Computed values

## VMo2N3 (P-6m2)
PBE results
N(E) within ~0.2 eV of E_F: 0.495 states/eV per atom

## CsNiFeF6 (Imma)
PBE+U results
cell volume per atom: 16.1 Å³ per atom

## Pb2HfZrO6 (P4/mmm)
r2SCAN results
calculated density: 9.090 g/cc
average distance from each atom to its closest neighbor: 2.240 Å
a: 4.145 Å
c-axis lattice parameter: 8.293 Å
avg. NN distance at the Pb site (12 neighbors): 2.932 Å

## Pb6SnSe7 (I4/mmm)
GFN1-xTB (tight binding) results
min. optical phonon freq. at Γ (imag. as negative): -41.72 cm⁻¹

## Sn4S2SeTe (Pm)
rev-vdW-DF2 results
calculated minimum vertical band gap: 0.764 eV

## CaAgScN2 (R3m), on the lattice of CaTlScN2
PBEsol results
N(E) within ~0.2 eV of E_F: 0.626 states/eV per atom

## GaAl2As3 (P3m1), -2.4% biaxial strain in the (0001) plane
r2SCAN results
strain energy: 15.03 meV per atom
average in-plane normal stress (+ tensile, − compressive): -4.517 GPa

## hexagonal dilithium peroxide (P63/mmc), -1.5% biaxial strain in the (0001) plane
GW (G0W0 from PBE) results
calculated minimum vertical band gap: 5.282 eV
experimental value: unstrained LiO (P63/mmc): optical gap = 3.0 eV (powder, 295 K, UV/Vis diffuse reflectance)

## Ca3AsPO8 (R3m), +1% uniaxial strain along [11-20]
PBEsol results
remark: doubtful
hole conductivity effective mass (directional harmonic mean): 2.644 m0

## YPt2PbP (P4/nmm)
PBEsol results
cell volume per atom: 19.9 Å³ per atom

## 2H-copper scandium oxide (P63/mmc), -1% biaxial strain in the (0001) plane
GW (G0W0 from PBE) results
calculated band-gap energy: 3.50 eV
experimental value: unstrained CuScO2 (phase not stated): optical gap = 3.3 eV

## platinum (Pt)
GFN1-xTB (tight binding) results
cell volume per atom: 17.3 Å³ per atom
experimental value: volume = 15.08 Å³/atom (diffraction)

## MgSr2TeO6 (P4/mmm), at 2 GPa
SevenNet-0 (machine-learned potential) results
cell volume per atom: 13.0 Å³ per atom

## rock-salt lanthanum monoantimonide (Fm-3m), +2% biaxial strain in the (001) plane
PBE results
remark: doubtful
N(E) within ~0.2 eV of E_F: 0.124 states/eV per atom

## ordered Si0.5Ge0.5 (Pmna), -2% biaxial strain in the (001) plane
r2SCAN results
a: 3.847 Å
unit-cell edge length b: 7.693 Å
c-axis lattice parameter: 5.625 Å
calculated density: 4.019 g/cc
average distance from each atom to its closest neighbor: 2.361 Å
shortest Si–neighbor distance in the first coordination shell: 2.340 Å

## K2AgSbBr6 (Fm-3m)
r2SCAN results
cell volume per atom: 34.5 Å³ per atom

## elemental iron (Fe) (I4/mmm)
LDA results
remark: doubtful
N(E) within ~0.4 eV of E_F: 1.590 states/eV per atom
maximum site-projected spin moment: 0.000 μ_B
experimental value: Fe (fcc, Fm-3m): ordered moment = 0.7 μB (for Fe, metastable fcc phase)

## Pb2ZrNbO6 (P4/mmm), started as P4/mmm
r2SCAN results
formation energy from the elements: -2.45 eV atom⁻¹

## B1 barium monotelluride
rSCAN results
K_0: 30 GPa
experimental value: bulk modulus = 29.4 GPa

## CsCl-type MgY
PBEsol results
N(E) within ~0.2 eV of E_F: 1.248 states/eV per atom
average Fermi velocity: 2.860 10⁵ m/s
direction-averaged Drude plasma frequency: 3.784 eV
bulk resistivity × MFP, directional mean: 11.22 10⁻¹⁶ Ω m²

## ScGaO3 (P63/mmc), +2% uniaxial strain along [0001]
MACE-MPA-0 (machine-learned potential) results
cell volume per atom: 11.5 Å³ per atom

## Li2VOsO6 (R3)
PBE results
calculated band-gap energy: 0.00 eV

## ScGa2AlN4 (P3m1)
r2SCAN results
hole conductivity effective mass (directional harmonic mean): 0.607 m0

## HfVS4 (C2/m), spins alternating (010) planes
PBE+D3(BJ) results
total magnetic moment per atom: 0.00 μ_B/atom